HgZnTe2 (P3m1, no. 156); Stillinger-Weber (force field); mean atomic volume 30.9 Å3/atom
Y10NiIn3 (P63/mmc, no. 194); PBE; mean atomic volume 28.7 Å3/atom
berthierite (FeSb2S4); PET-OMAD-S (machine-learned potential); mean atomic volume 19.0 Å3/atom [experiment: volume = 21.77 Å³/atom (diffraction)]
Al3P2Sb (P3m1, no. 156); r2SCAN; mean atomic volume 23.3 Å3/atom
SnGe3 (P-4m2, no. 115), -1% uniaxial strain along [110]; GFN1-xTB (tight binding); mean atomic volume 26.0 Å3/atom
Sn3GeSi2N8 (Imm2, no. 44), -0.8% biaxial strain in the (010) plane; PET-OMAD-S (machine-learned potential); mean atomic volume 10.8 Å3/atom
Pt (Fm-3m); PBE; mean atomic volume 15.6 Å3/atom [experiment: volume = 15.08 Å³/atom (diffraction)]
YInGa4N6 (Cm), +1.2% biaxial strain in the (010) plane; GFN1-xTB (tight binding); mean atomic volume 12.8 Å3/atom
W4Mo3N7 (P-6m2, no. 187), +1.2% biaxial strain in the (11-20) plane; PBEsol; mean atomic volume 10.2 Å3/atom
LaCrGe3 (P63/mmc), -1.5% uniaxial strain along [11-20]; PET-OMat-S (machine-learned potential); mean atomic volume 19.1 Å3/atom [experiment: unstrained LaCrGe3 (P63/mmc): volume = 19.20 Å³/atom (295 K, diffraction)]
GeYSbS4 (I-4m2, no. 119), at 2 GPa; LDA; mean atomic volume 21.4 Å3/atom
RhAl2 (P4/mmm); MACE-MPA-0 (machine-learned potential); mean atomic volume 16.8 Å3/atom
Nb2CoInS2 (Pm); PET-OMat-S (machine-learned potential); mean atomic volume 16.7 Å3/atom
WV2 (Fd-3m, no. 227); r2SCAN; mean atomic volume 14.1 Å3/atom
ZrSi5C3Ge3 (Pm, no. 6), at 4 GPa; PET-OMAD-S (machine-learned potential); mean atomic volume 14.8 Å3/atom
Pd3PtGe2Sn2 (Pm); SevenNet-l3i5 (machine-learned potential); mean atomic volume 18.4 Å3/atom
Ga3AlN4 (P3m1, no. 156), -0.5% biaxial strain in the (10-10) plane; GFN1-xTB (tight binding); mean atomic volume 12.7 Å3/atom
RbAu3Se2 (P-3m1, no. 164); PBEsol; mean atomic volume 28.1 Å3/atom [experiment: volume = 28.17 Å³/atom (diffraction)]
Zn2VAsO7 (Cm, no. 8); PBEsol; mean atomic volume 12.0 Å3/atom
marcasite FeS2 (Pnnm); PBE; mean atomic volume 13.6 Å3/atom [experiment: volume = 13.61 Å³/atom (diffraction)]
TiTa5Al6 (P2/m, no. 10), at 12 GPa; PET-OMat-S (machine-learned potential); mean atomic volume 15.5 Å3/atom
Mg2TiGeO6 (R3); MACE-MPA-0+D3(BJ) (machine-learned potential); mean atomic volume 10.1 Å3/atom
AgCuAuSn (F-43m, no. 216); PBE; mean atomic volume 18.2 Å3/atom
Sn3Si4C5Ge2 (Cm, no. 8); PET-OMat-S (machine-learned potential); mean atomic volume 15.7 Å3/atom